Computed values

- rhombohedral La5Te4I2 in No. 166: vdW-DF3-opt2 ΔHf -1.56 eV atom⁻¹
- orthorhombic CaZnAl in No. 62: r2SCAN meta-GGA net spin moment 0.00 μ_B/atom
- CuScSe2 in P3m1: r2SCAN meta-GGA calculated band gap 0.87 eV
- monoclinic BiO2 in No. 15: DFT (PBE) calculated smallest valence-to-conduction band separation at the same k-point 1.05 eV; vs measured: band gap 2.0 eV (powder)
- cubic Cs2KInH6 in No. 225: r2SCAN meta-GGA calculated smallest valence-to-conduction band separation at the same k-point 2.87 eV
- monoclinic Y(OH)F2·H2O in No. 14: r²SCAN+rVV10 calculated smallest valence-to-conduction band separation at the same k-point 6.22 eV
- tetragonal UCo2B2 in No. 139: r2SCAN meta-GGA B0 148 GPa
- MgHfN2 in I41/amd: r²SCAN+rVV10 calculated band gap 1.15 eV
- vacancy-ordered double perovskite Tl2HfCl6: DFT (PBE) volume 30.2 Å^3/atom
- monoclinic Hg2MnUO6 in No. 5: r²SCAN+U ΔHf -1.88 eV atom⁻¹
- orthorhombic Y3Tc5NiSi6 in No. 22: PBEsol, at 300 K with vibrations finite-temperature volume V at room temperature (DFT-PBEsol, vibrations included) 16.50 Å^3/atom
- monoclinic La2ScMoO6 in No. 14: r2SCAN meta-GGA net spin moment 0.00 μ_B/atom